Na2LaBiTeS3 (space group Pm) (-0.5% uniaxial strain along [001]) was studied in rVV10, where its computed band gap equals 1.76 eV.

Within HSE06, ordered SrAgP0.5As0.5 (space group P-6m2) (at 3 GPa) is found to have a computed band gap of 0.77 eV.

TiGaB (space group P-6m2) (-0.5% biaxial strain in the (0001) plane) was studied in HSE06, where its computed band gap equals 0.00 eV.

Within mTASK, SiSbSe3 (space group R-3) is found to have a computed band gap of 1.26 eV.

MoRh2 (space group Cmcm) (on the lattice of MoPd2) was studied in HSE06, where its computed band gap equals 0.00 eV. When unstrained MoRh2 (ε, hexagonal, P63/mmc) is measured, the band gap is 0 eV (a metal, no gap).

Sr2SnO4 (space group P21/m) (at 4 GPa) was studied in PBEsol, where its computed band gap equals 2.61 eV. Experimentally, Sr2SnO4 (Cmce) at ambient pressure has an optical gap of 4.6 eV (roughly, at an unstated temperature, by optical absorption).

BaZrAsPO8 (space group Cm) was studied in DSH, where its computed band gap equals 8.25 eV.

Within HISS, AlV3O6 (space group R3) (remark: not the ground state; doubtful) is found to have a computed band gap of 3.31 eV.

ordered PbZr0.5Ti0.5O3 (space group Cm) (-3% biaxial strain in the (010) plane) was studied in HSE06, where its computed band gap equals 3.45 eV.

Within PBEsol, ordered Ga0.6Al0.4P0.8Sb0.2 (space group R3m) (remark: doubtful: the gap is so narrow that the bands may be crossed or inverted) is found to have a computed band gap of 0.02 eV.

Within M08-HX, PtS (space group P42/mmc) (-0.8% biaxial strain in the (110) plane) is found to have a computed band gap of 4.20 eV. Experiment gives unstrained PtS (tetragonal, B17, P42/mmc) an optical gap of 0.8 eV (polycrystal).

Ba2Al7Ge (space group P-4m2) was studied in HSE06, where its computed band gap equals 0.00 eV.

Within MS1, La3PdAl3Si2 (space group P-62m) is found to have a computed band gap of 0.00 eV.

Within HSE06, MoPd3Zn2 (space group P4/mmm) is found to have a computed band gap of 0.00 eV.

Al3PAs2 (space group P63mc) (-3% uniaxial strain along [1-100]) was studied in HSE06, where its computed band gap equals 1.94 eV.

Li4CuNCl2 (space group Immm) was studied in HSE06, where its computed band gap equals 2.48 eV.